First-principles data

| Compound | Space group | Functional | Result | measured |
|---|---|---|---|---|
| CrSb2S4Br | C2/m | HSE06 | computed smallest direct band-gap energy E_g,dir 1.66 eV | - |
| hexagonal Li3Sb | P63/mmc | HSE06 | computed smallest direct band-gap energy E_g,dir 2.49 eV; ρ 3.04 g/cm³; formation energy with respect to competing phases -83 meV per atom | density 2.96 g/cm³ (α, Na3As type, high-temperature modification); Li3Sb (Fm-3m): smallest direct gap 3.1 eV (film, optical) |
| InAlSe2 | R3m | r²SCAN+rVV10 | computed smallest direct band-gap energy E_g,dir 1.58 eV | - |
| hafnium silicate | I41/amd | HSE06 | computed smallest direct band-gap energy E_g,dir 7.63 eV | - |
| calcium tungsten hydride Ca2WH7 | C2/m | r2SCAN | computed smallest direct band-gap energy E_g,dir 0.28 eV | - |
| K2Pb2Ge2O7 | P-3 | HSE06+D3 | computed smallest direct band-gap energy E_g,dir 4.39 eV; ρ 5.60 g/cm³; formation energy with respect to competing phases -34 meV per atom | - |
| thallium barium vanadium oxide Tl4BaV2O8 | I41/a | r²SCAN+rVV10 | computed smallest direct band-gap energy E_g,dir 2.98 eV | - |
| CaB2S4 | R-3 | HSE06 | computed smallest direct band-gap energy E_g,dir 3.88 eV; ρ 2.12 g/cm³; formation energy with respect to competing phases 56 meV per atom | - |